With PBEsol+DMFT at 600 K with a fixed double counting, paramagnetic, we obtain for CaMg8Tc(CN2)10 in P-3m1 (double counting: fixed, bands: pbesol, kelvin: 600) a DMFT bandgap E_g in the PM phase of 0.0 eV, a DMFT mass enhancement 1/Z of 1.88, a Sommerfeld constant per formula unit calculated within DMFT of 20.0 mJ/(mol K²), a largest screened local moment along one axis from paramagnetic DMFT of 0.60 μ_B and a highest DMFT-calculated instantaneous local moment along the quantization axis of 1.45 μ_B.
With DFT-r2SCAN, we obtain for RuMn3Si in P4/nmm, no. 129 (remark: the magnetic order is undecided) a largest site-resolved magnetic moment of 3.83 μ_B, a μ_0M_s of 0.04 T, an unsigned degree of spin polarisation at E_F of 37 % and a magnetic energy difference ΔE = E_other − E_FM (lowest-energy other order) of -288 meV per magnetic atom.
With PBE0, we obtain for Sn2Mn2Ni3Na2O10 in P-1, no. 2 a volume per atom of 11.1 Å3/atom.
With DFT-r2SCAN, we obtain for NiNb in Pmc21, no. 26 (no spin) a mass density of 9.00 g/cm^3, an atomisation energy per atom of 5.75 eV/atom and a DOS at E_F of 0.961 per eV per atom.
Calculations on Ta2Ti3N4 in P-3m1, no. 164 with DFT-r2SCAN yield a volume per atom of 10.8 Å3/atom.
Calculations on Bi2Sn3 in I4/mmm, no. 139 with r2SCAN+rVV10 yield a heat of formation of 0.18 eV/atom.
With r2SCAN+rVV10, we obtain for Bi2MnCa5N2 in P4/mmm, no. 123 a calculated direct band gap of 0.60 eV.
Calculations on IrFe7Nb8Sb8 in F-43m, no. 216 (double counting: fixed, bands: r2scan, kelvin: 600) with r2SCAN+DMFT at 600 K with a fixed double counting, paramagnetic yield a DMFT bandgap E_g in the PM phase of 0.0 eV, a DMFT mass enhancement 1/Z of 1.11 and a largest screened local moment along one axis from paramagnetic DMFT of 0.09 μ_B.
Calculations on NaLiC2O4·8H2O in P-1 with r2SCAN+rVV10 yield a heat of formation of -1.20 eV/atom.
Calculations on CoP2 in Pnnm, no. 58 with r2SCAN+rVV10 yield a heat of formation of -0.51 eV/atom.
With r2SCAN+rVV10, we obtain for InGeSb in P3, no. 143 a volume per atom of 30.5 Å3/atom.
Calculations on BBi in Im-3, no. 204 with r2SCAN+rVV10 yield a net magnetic moment μ of 0.00 μ_B/atom.
With DFT-r2SCAN, we obtain for La2CoSb4 in P-4m2 a mass density of 6.96 g/cm^3, a decomposition energy (negative if stable) of 80 meV atom⁻¹, an atomisation energy per atom of 4.10 eV/atom and a DOS at E_F of 0.45 per eV per atom.
With r2SCAN+rVV10, we obtain for ordered CaTe0.25Se0.75 in R-3m, no. 166 a heat of formation of -2.22 eV/atom.
Experimentally, FeO (R-3m) has a volume of 10.04 Å³/atom (12 K, diffraction). Calculations on FeO in P42/mmc, no. 131 with DFT-HSE06 yield a volume per atom of 12.1 Å3/atom.
Experimentally, ZrSrO3 (Pnma) has a bulk modulus of 157 GPa (powder, quoted from McKnight et al. and Knight and Bull). With DFT-r2SCAN, we obtain for ZrSrO3 in C2/c, no. 15 a compression modulus of 72 GPa.
Calculations on HgTeS3 in P21/c, no. 14 with DFT-r2SCAN yield a mass density of 5.27 g/cm^3, a decomposition energy (negative if stable) of 61 meV atom⁻¹ and an atomisation energy per atom of 2.35 eV/atom.
Calculations on SiB2O5 in P21, no. 4 with r2SCAN+rVV10 yield a net magnetic moment μ of 0.00 μ_B/atom.
With HSE06+D3, we obtain for VPtSbS6 in P-1, no. 2 a net magnetic moment μ of 0.00 μ_B/atom.
Calculations on MoY2N4 in Imma, no. 74 with DFT-r2SCAN yield a heat of formation of -1.28 eV/atom.
Calculations on Cu3BaTl4O6 in C2/m, no. 12 with r2SCAN+U+rVV10 yield a mass density of 7.34 g/cm^3.
Calculations on Pt7Pd6CoFe4 in Pmm2, no. 25 with DFT-r2SCAN yield a largest site-resolved magnetic moment of 3.48 μ_B, a μ_0M_s of 0.89 T, an unsigned degree of spin polarisation at E_F of 40 % and a magnetic energy difference ΔE = E_other − E_FM (lowest-energy other order) of 41 meV per magnetic atom.
With HSE06, with r2SCAN's spin-orbit correction, we obtain for Ga2ZnSiAs4 in I-42m, no. 121 (light: sun, lifetime: 1, gap: HSE06, bands: semilocal) a calculated absorber band gap in the cell of 1.60 eV.
Calculations on SiB12C2 in Cm, no. 8 with diffusion Monte Carlo on cohesion (with LDA's fixed nodes, against r2SCAN) yield a cohesive energy correction ΔE_coh from diffusion quantum Monte Carlo of -0.14 eV/atom.
Calculations on Sn4Mn7Ti5 in P-43m, no. 215 with DFT-r2SCAN yield a net magnetic moment μ of 1.01 μ_B/atom.
Calculations on Ga2Co3Mn6Ti6Si in P-3m1, no. 164 (double counting: fixed, bands: pbesol, kelvin: 600) with PBEsol+DMFT at 600 K with a fixed double counting, paramagnetic yield a DMFT bandgap E_g in the PM phase of 0.0 eV, a DMFT mass enhancement 1/Z of 1.69, a Sommerfeld constant per formula unit calculated within DMFT of 100.4 mJ/(mol K²), a largest screened local moment along one axis from paramagnetic DMFT of 0.83 μ_B and a highest DMFT-calculated instantaneous local moment along the quantization axis of 2.20 μ_B.
With r2SCAN+rVV10, we obtain for VSbF8 in P-1, no. 2 a heat of formation of -2.79 eV/atom.
Calculations on ZrIBr in P31m with DD-RSH-CAM with spin-orbit coupling yield an offset of the lowest direct gap above the band gap calculated with DD-RSH-CAM of 0.14 eV.
Calculations on ordered Ta0.5Nb1.5VSe8S in Pm, no. 6 (double counting: fixed, bands: pbesol, kelvin: 400) with PBEsol+DMFT at 400 K with a fixed double counting yield a minimum of the magnetic-ion character at the VBM and at the CBM (DMFT, 0 if gapless or if the gap is set by a wide band) of 0.00 %.
Calculations on LiAgAl2Te4 in I-4 (light: 450, lifetime: 1, gap: HSE06, bands: semilocal) with AMSET (on r2SCAN's bands) yield a μ_e in the photovoltaic cell of 271.6 cm² V⁻¹ s⁻¹ and a hole mobility (μ_h) of the cell's absorber of 64.8 cm² V⁻¹ s⁻¹.
With DFT-r2SCAN, we obtain for LaSc3O6 in P21/c a mass density of 4.76 g/cm^3, a decomposition energy (negative if stable) of 42 meV atom⁻¹ and an atomisation energy per atom of 7.11 eV/atom.
Calculations on the (100) surface of CsHgBi in Cmcm with DFT-r2SCAN yield an E_vac − E_VBM of 2.92 eV.